C6F12Te2(100) slab [P2_1/c, #14]; r²SCAN+rVV10; E_surf 0.11 J/m2
intermetallic SrIn3(10-11) slab [P6_3/mmc, #194]; r2SCAN meta-GGA; E_surf 0.58 J/m2
LiTl3O2 (lithium thallium oxide) [C2/m, #12]; r2SCAN meta-GGA; magnetization M 0.00 μB per atom
MgAgSb (magnesium silver antimonide) [F-43m, #216]; r2SCAN meta-GGA; mass density 6.10 g/cm³; energy relative to competing phases 17 meV per atom; DOS at E_F 0.12 per eV per atom
CuGaTe2 (copper gallium telluride) [P-4m2, #115]; r2SCAN meta-GGA; calculated energy gap 0.13 eV [observed: CuGaTe2 (chalcopyrite, I-42d): band gap 1.2 eV (300 K)]
Hf3TaN2 (hafnium tantalum nitride) [P2_1/m, #11]; r2SCAN meta-GGA; G 126 GPa; Young's modulus of elasticity 316 GPa
MnNbSe5 (manganese niobium selenide) [P2_1/m, #11], (101)-oriented surface; r²SCAN+rVV10; E_surf 0.34 J/m2
Ca2Pt7InP3 (calcium platinum indium phosphide) [I-4m2, #119], (114)-oriented surface; r2SCAN meta-GGA; E_surf 1.17 J/m2
CaMnTi2O6 [R3]; r²SCAN+U; magnetization M 0.00 μB per atom
GeMgNa2O4 [Pc, #7]; DD-r²SCANH with spin-orbit coupling; calculated energy gap 7.48 eV
La6BO6N3 [Cmcm]; r2SCAN meta-GGA; volume 15.7 Å^3/atom [observed: volume 15.84 Å³/atom (diffraction)]
A15 V3Ge [Pm-3n]; DFT (PBEsol); volume 13.0 Å^3/atom [observed: volume 13.61 Å³/atom (diffraction)]
LaSc15Mo8O48 [Fmm2]; r²SCANh; calculated energy gap 2.92 eV
Pd2As (palladium arsenide) [P-62m, #189], (30-32)-oriented surface; r2SCAN meta-GGA; E_surf 0.83 J/m2
D03 TaW3; r2SCAN meta-GGA; magnetization M 0.00 μB per atom
Fe3H6O14PPbS [R3m, #160]; r²SCAN+U; volume 10.0 Å^3/atom [observed: volume 9.90 Å³/atom (diffraction)]
Sr3As4 (strontium arsenide) [Fdd2, #43], (111)-oriented surface; r²SCAN+rVV10; E_surf 0.68 J/m2
Ti16AlSi31 (titanium aluminum silicide) [C2, #5]; r2SCAN meta-GGA; ΔE_f -0.52 eV per atom
intermetallic V4Mo3Al [P4/mmm, #123]; DFT (PBEsol); ΔE_f -0.13 eV per atom
Ca11Pb(O2)6F12 [P1]; r2SCAN meta-GGA; volume 13.4 Å^3/atom
Pb3SnTe4 (lead tin telluride) [P4/mmm, #123], (001)-oriented surface; r²SCAN+rVV10; semilocal ionisation potential IP = E_vac − E_V 3.95 eV; electron affinity χ from a semilocal functional 3.57 eV
Ba2Zr7O16 [R-3]; r2SCAN meta-GGA; G 86 GPa; Young's modulus of elasticity 224 GPa
YZrB4 (yttrium zirconium boride) [Pmmm, #47]; r2SCAN meta-GGA; γ (most stable face and termination) 1.57 J/m2; WF of the most easily formed facet in its most stable termination 3.21 eV
beta-Al3Dy; r2SCAN meta-GGA (remark: 4f moments left out); magnetization M 0.00 μB per atom
intermetallic Ta7Mo [Cmmm, #65]; r2SCAN meta-GGA; ΔE_f -0.05 eV per atom
intermetallic NbNi [R-3m, #166]; r2SCAN meta-GGA; G 96 GPa; Young's modulus of elasticity 249 GPa [observed: NbNi (amorphous): Young's modulus 132 GPa (298 K)]
rock-salt PbTe, start: r²SCAN; GW (G0W0 from r²SCAN); calculated energy gap 1.26 eV [observed: band gap 0.32 eV (298 K)]
TiS (titanium sulfide) [P-6m2, #187], (10-11)-oriented surface; r2SCAN meta-GGA; E_surf 1.57 J/m2
intermetallic Tb5CoBi2 [Pnma, #62]; r2SCAN meta-GGA (remark: 4f moments left out; the magnetic order is undecided); largest atomic magnetic moment 0.99 Bohr magnetons; magnetic polarization J 0.02 T; magnitude of the spin polarisation P at the Fermi energy 50 %; energy advantage of parallel spin alignment over the best alternative arrangement 3 meV per magnetic atom
intermetallic Ti4TaIr(010) slab [C2/m, #12]; r2SCAN meta-GGA; E_surf 2.15 J/m2
GeRb2Te4Zn [C2/c, #15]; the study of doping limits (r²SCAN, against HSE06's band edges); E_C − E_F at the n-type doping limit 0.29 eV
BaCdSe2 (barium cadmium selenide) [Pnma, #62]; r²SCAN+rVV10; bulk modulus B_0 41 GPa